DFT results

At the r2SCAN+D3(BJ) level, Sn2Se3 [C2/m] shows a V/N of 26.0 Å³ per atom.
According to PBEsol, TiHfGe [P4/nmm] has a compression modulus of 122 GPa.
At the HSE12 level, Hf2CSi [P63/mmc] shows a wavenumber of the lowest-lying optical phonon at the Brillouin zone centre (negative if imaginary) of 65.50 cm^-1.
At the HISS+SOC level, Rb2Ca2SbBi [P4mm] shows a theoretical band gap Eg of 1.58 eV.
According to LDA, YMoC2 [P63/mmc] (in the unit cell of ScMoC2) has an electronic density of states near the Fermi level (within about 0.2 eV) of 0.419 states/eV per atom.
According to HSE06+D3(BJ), CrSiTe3 [R-3] has a theoretical band gap Eg of 0.69 eV. Experimentally, it has a band gap of 0.4 eV (layered rhombohedral R-3, single crystal, 300 K, UV-visible absorption).
At the r2SCAN level, CdNS3 [R-3] (remark: doubtful: it includes the strain energy of another functional's geometry) shows a formation energy from the elements of 0.14 eV/atom.
At the MACE-MPA-0+D3(BJ) (machine-learned potential) level, LiZnBO3 [P-1] shows a wavenumber of the lowest-lying optical phonon at the Brillouin zone centre (negative if imaginary) of 76.81 cm^-1.
According to LDA, SrPbSn2O6 [Imm2] has a theoretical band gap Eg of 1.44 eV.
At the PBEsol level, MgMnCu4Si2S8 [Pm] shows a Voigt–Reuss–Hill shear modulus of 29.04 GPa, an E_Hill of 78.17 GPa, a highest Γ-point phonon frequency of the simulation cell of 509.3 cm^-1, a largest local magnetic moment (spin contribution) of 4.056 μB, an energy relative to the composition-weighted average of MgCu2SiS4 and MnCu2SiS4 in their Pmn21 forms of 0.420 meV atom⁻¹ and a Poisson's ratio (Voigt–Reuss–Hill average) of 0.346.
At the PBEsol level, Ba3SrPd4Ag2 [C2] shows a V/N of 25.1 Å³ per atom.
According to HISS, MgHg4S4Se [R3m] (biaxially strained by +1.6% in the (0001) plane) has a V/N of 26.0 Å³ per atom.
At the MS-B86bl level, MgTi2B6 [P6/mmm] (in the unit cell of MgSc2B6) shows an electronic density of states near the Fermi level (within about 0.2 eV) of 0.249 states/eV per atom.
According to SOGGA, Cu3AsTe4 [I-42m] (+2% uniaxial deformation along [100]) has an electronic density of states near the Fermi level (within about 0.2 eV) of 0.385 states/eV per atom.
According to BEEF-vdW, Sc2CuGa3 [Pmm2] has an electronic density of states near the Fermi level (within about 0.4 eV) of 0.564 states/eV per atom.
According to LDA, ZrRh3B [Pm-3m] (remark: without LO-TO splitting) has a highest Γ-point phonon frequency of 607 cm^-1.
At the LDA level, K3AgZn2Se4 [Cm] (remark: doubtful) shows a harmonic average of the effective mass of holes over crystal directions of 5.114 m_0.
According to PBEsol, Pd2AgCu3 [P4/mmm] has a formation energy from the elements of -0.06 eV/atom.
At the sX-LDA level, Cd2Be2S3Se [R3m] (-0.5% uniaxial deformation along [1-100]) shows a theoretical Eg (direct) of 2.202 eV.
At the rVV10 level, Cd3Ga3Te2SeI3 [P31m] shows a theoretical Eg (direct) of 0.473 eV.
According to WC, C49 TiSi2 [Cmcm] (+1.5% uniaxial strain along [001]) has a theoretical band gap Eg of 0.00 eV. As measured, unstrained TiSi2 (C49, Cmcm) has a band gap of 0 eV (metallic, no gap).
At the PBEsol level, MgZn5Se6 [P3m1] (on the lattice of MgZn5S6) (remark: without LO-TO splitting) shows a highest Γ-point phonon frequency of 401 cm^-1.
At the PBEsol level, Hf3Rh6Zn2Ga [Immm] (remark: without LO-TO splitting) shows a highest Γ-point phonon frequency of 207 cm^-1.
According to HSE06+D3(BJ), alpha-O [C2/m] has a wavenumber of the lowest-lying optical phonon at the Brillouin zone centre (negative if imaginary) of 77.31 cm^-1.